Calculated properties

| formula | symmetry | case | method | remark | result | experiment |
|---|---|---|---|---|---|---|
| O7 Pb4 S1 | R3 | - | OFR2 | - | calculated band gap 0.0 eV | - |
| yttrium tetraboride | P4/mbm | S$_{\mathrm{B}}$ (site 2 of 3), 3.12% S | mBEEF | - | density of states within about 0.4 eV of the Fermi level 0.130 states/eV per atom | - |
| Al4 As1 Cs4 Te7 | P1 | close pair | HSE06 | - | calculated widest gap near the Fermi level 2.501 eV; calculated gap between filled and empty levels 2.501 eV; interaction energy of the pair (negative for attraction) -0.653 eV | - |
| W2Mo3S5Se5 | Cm | neutral Se-on-Mo antisite (next to 1 S and 5 Se), 30-atom cell, from the pure elements | PET-OMat-S+D3(BJ) (machine-learned potential) | - | defect formation energy 4.8 eV | - |
| Bi1 La4 Te7 | P$\bar{4}$m2 | V$_{\mathrm{Te}}^{×}$ (site 4 of 5), 24-atom cell, from the pure elements | PBEsol | - | defect formation energy 3.3 eV | - |
| V2CdBr6 | C2/m | sheet, 2 layers | HSE06+D3 | not the ground state | electron affinity 3.1 eV | - |
| Cs2 Pd3 S4 | Fmmm | (110)-oriented surface, 8.1 Å film | r2SCAN+rVV10+SOC | doubtful: it includes the strain energy of another functional's geometry | surface energy 1.0 J/m² | - |
| mercuric cyanamide | P2$_{1}$/c | Cd$_{\mathrm{Hg}}$, 1 in 8 | HSE06 | - | calculated widest gap near the Fermi level 3.110 eV; calculated gap between filled and empty levels 3.110 eV | - |
| Hf1 S1 Se3 Zr1 | Cm | free-standing 2D crystal, 2 layers | HSE06+D3 | - | calculated smallest direct gap 1.302 eV | - |
| rhombohedral perovskite LaNiO$_{3}$ | - | Hf$_{\mathrm{Ni}}$, 25% Hf | r2SCAN+rVV10 | - | density of states within about 0.4 eV of the Fermi level 0.088 states/eV per atom; spin polarisation near the Fermi level 92.26 %; net spin moment of the cell 4 μB; largest spin moment on one atom 1.406 μB | - |
| cation-ordered rock-salt trilithium niobate | - | - | SevenNet-l3i5 (machine-learned potential) | - | energy of formation -2.4 eV per atom | - |
| Cd4 Mg1 S8 Zn3 | Pm | Hg$_{\mathrm{Cd}}$ (site 3 of 4), 1 in 8 | PBEsol | - | substitution energy 0.9 eV | - |
| Fe7Al2 | P-3m1 | - | HSE06 | - | density of states within about 0.4 eV of the Fermi level 0.316 states/eV per atom; spin polarisation near the Fermi level -21.41 %; largest spin moment on one atom 2.885 μB | - |
| Cl6 Mg1 Mn1 Rb1 | C2 | (100)-oriented surface, 9.8 Å film | r2SCAN | - | electron affinity 6.4 eV | - |
| Cs2 F4 Pd1 | P4/mmm | Sr$_{\mathrm{Cs}}$, 1 in 8 | r2SCAN | - | substitution energy -2.2 eV | - |
| Al1 Ga1 K4 Li2 P4 | I222 | - | LDA | doubtful | hole mass (harmonic mean over directions) 0.957 m_e | - |
| Ca1 Pd4 Sb3 Sr2 | P$\bar{4}$m2 | V$_{\mathrm{Pd}}^{×}$ (site 2 of 3), 30-atom cell | PBEsol | - | density of states within about 0.4 eV of the Fermi level 0.455 states/eV per atom | - |
| Ba3 Bi1 O9 Ru2 | P$\bar{3}$m1 | V$_{\mathrm{O}}^{×}$ (next to 2 Ru), 30-atom cell | r2SCAN | - | mean outward shift of the defect site's first shell of neighbours 0.080 Å; largest shift of a host atom 0.245 Å | - |
| Fe4CoNiSn6 | Immm | - | PBEsol | - | net moment 0.4 μB per atom | - |
| Nb4 Sb1 Se8 | F$\bar{4}$3m | (001)-oriented surface, 10.6 Å film | HSE06 | - | density of states within about 0.2 eV of the Fermi level 0.370 states/eV per atom | - |
| Au3InBi2 | Cmcm | - | rSCAN | doubtful: it includes the strain energy of another functional's geometry | energy of formation -0.1 eV per atom | - |
| In1 N3 Sc1 Y1 | P4/nmm | (001)-oriented surface, 13.9 Å film | HISS | - | electron affinity 1.9 eV | - |
| As1 Pd2 Si1 Sr1 | I4mm | Pd$_{\mathrm{i}}^{×}$, 25-atom cell | optB88-vdW | - | density of states within about 0.4 eV of the Fermi level 0.460 states/eV per atom | - |
| Ge1 Pd1 Se3 | C2/m | - | rev-vdW-DF2 | - | onset of strong absorption (10 per μm) 1.433 eV; reflectance at 589 nm 45.08 %; refractive index at 589 nm 4.056; extinction coefficient at 589 nm 1.994; refractive index at 193 nm 1.683; extinction coefficient at 193 nm 1.890 | - |
| Ag2 O4 P1 | Fddd | (001)-oriented surface, 8.9 Å film | LDA | - | density of states within about 0.2 eV of the Fermi level 0.433 states/eV per atom | - |
| Al1 Ni1 O4 Sc1 | Imma | V$_{\mathrm{O}}^{×}$ (2-fold site), 28-atom cell | N12 | not the ground state; doubtful: the moment doesn't fit the electron count, so bands are partly filled on this k-mesh | net spin moment of the cell 6.265 μB; largest spin moment on one atom 1.439 μB | - |
| As2 In3 P1 | P2$_{1}$ | V$_{\mathrm{As}}^{×}$ (site 2 of 2), 24-atom cell | HSE06 | - | calculated widest gap near the Fermi level 0.426 eV; calculated gap between filled and empty levels 0.000 eV | undoped As2 In3 P1 (alloy, F-43m): band gap = 0.7 eV (0 K, transmission edge and photoluminescence) |
| ZrPdAs | P31m | neutral As-on-Pd antisite, 27-atom cell | r2SCAN | doubtful: the result may have an error that comes from the set-up or the analysis | mean outward shift of the defect site's first shell of neighbours 0.266 Å | - |
| Cd3 Se2 Te1 | Cc | (010)-oriented surface, 11.4 Å film | r2SCAN+rVV10 | - | electron affinity 4.3 eV | - |
| Au1 P1 Sr1 | I$\bar{4}$m2 | (100)-oriented surface, 6.4 Å film | MACE-MPA-0 (machine-learned potential) | - | surface energy 0.8 J/m² | - |
| Br5 Cs2 Ni1 | I4mm | - | PET-OMat-S (machine-learned potential) | - | elastic constant C44 5.11 GPa; Poisson's ratio (Hill average) 0.291; longitudinal speed of sound in a polycrystal 1.904 km/s; transverse speed of sound in a polycrystal 1.033 km/s; elastic Debye temperature 100.7 K | - |
| wurtzite ZnSe | P63mc | Ge substituting for Se, 1 in 18 | r2SCAN | - | net spin moment of the cell 2 μB; largest spin moment on one atom 0.448 μB | - |